Compound & Space group & System & Method & Remark & Work function [eV] & lab value \\
\hline
Heusler Ni2MnSn & Fm-3m & (110) surface, 6.3 Å film & LDA & - & 4.62 & - \\
TaGe2 & P6222 & (0001) surface, 4.5 Å film & PBE & - & 4.20 & - \\
LiSbSe$_{2}$ & P4/nmm, No. 129 & freestanding sheet, thickness of 2 layers & PBE+D3 & - & 4.80 & - \\
NbSSe & P3m1 & sheet, 2 layers & PBE+D3(BJ) & doubtful & 4.91 & - \\
rhombohedral graphite (C) & - & freestanding sheet, thickness of 2 layers & vdW-DF-C09 & doubtful & 4.54 & C (graphene, P63/mmc): work function 4.6 eV (monolayer) \\
LaCu2Si2 & I4/mmm & (100) surface, 8.2 Å film & rSCAN & - & 3.97 & - \\
NiCoSi$_{2}$ (001) surface & P2$_{1}$, No. 4 & 4.4 Å thick film & PBEsol & - & 4.81 & - \\
LiC$_{6}$ (10-10) surface & P6/mmm, No. 191 & 11.2 Å thick film & MS2 & - & 5.67 & - \\